Calculated properties

Ti3CrN4 in P4/mmm, #123, chlorine on the nitrogen site (next to 6 Ti), substituted fraction x = 1/16; DFT-PBEsol; substitution energy E_sub: 3.89 eV
4H-Ge (0001) in P63/mmc, #194, 13.2 Å slab, dangling bonds saturated with H; DFT-HSE06; conduction band minimum below the vacuum level: 3.77 eV
Zn2SnGeS6 in R3; PBE+D3(BJ) (remark: doubtful: the gap is so narrow that the bands may be inverted); effective mass of electrons: 0.13 m₀
Na2Zn2O3 in P43212, Cl substituting for O (4-fold site), 1 in 12; DFT-r2SCAN; substitution energy E_sub: 2.30 eV
Ga2Al4PAs5 in P3m1, #156, neutral arsenic antisite on the gallium site (site 1 of 2), 36 atoms per supercell; revPBE; theoretical max. energy gap near EF: 0.362 eV; theoretical ε(lowest unoccupied) − ε(highest occupied): 0.362 eV
PtCoO2 (11-20) in R-3m, #166, slab thickness = 8.4 Å; PET-OMAD-S (machine-learned potential); γ_surf: 1.92 J m⁻²
Ca2As in I4/mmm, #139; DFT-PBE; a-axis length: 4.580 Å; unit-cell edge length c: 15.86 Å; density ρ: 3.095 g cm⁻³; average nearest-neighbor distance: 3.014 Å; separation of the closest pair of atoms: 2.958 Å [experiment: a = 4.63, c = 15.56 Å (tetragonal)]
SnSiGe2 in P3m1; DFT (LDA); theoretical ε(lowest unoccupied) − ε(highest occupied): 0.022 eV
PtPdSi2 (010) in Pmc21, #26, slab thickness = 12.2 Å; DFT-PBE; γ_surf: 1.87 J m⁻²
zinc-blende CdSe in F-43m, #216; PET-OMAD-S (machine-learned potential); average volume per atom: 28.1 Å3/atom [experiment: CdSe (P63mc): volume = 28.05 Å³/atom (diffraction)]
rock-salt MgO, chlorine on the oxygen site, substituted fraction x = 1/27; DFT-PBE; a-axis length: 4.310 Å; mean dopant–neighbour distance over the 6 closest atoms: 2.371 Å; atomic volume change ΔΩ/Ω0: 4.561 %
NbN, thin film exposing the (10-10) face, around 10 angstroms thick, outermost niobium swapped out for tantalum; DFT-HSE06; theoretical band gap Eg: 0.00 eV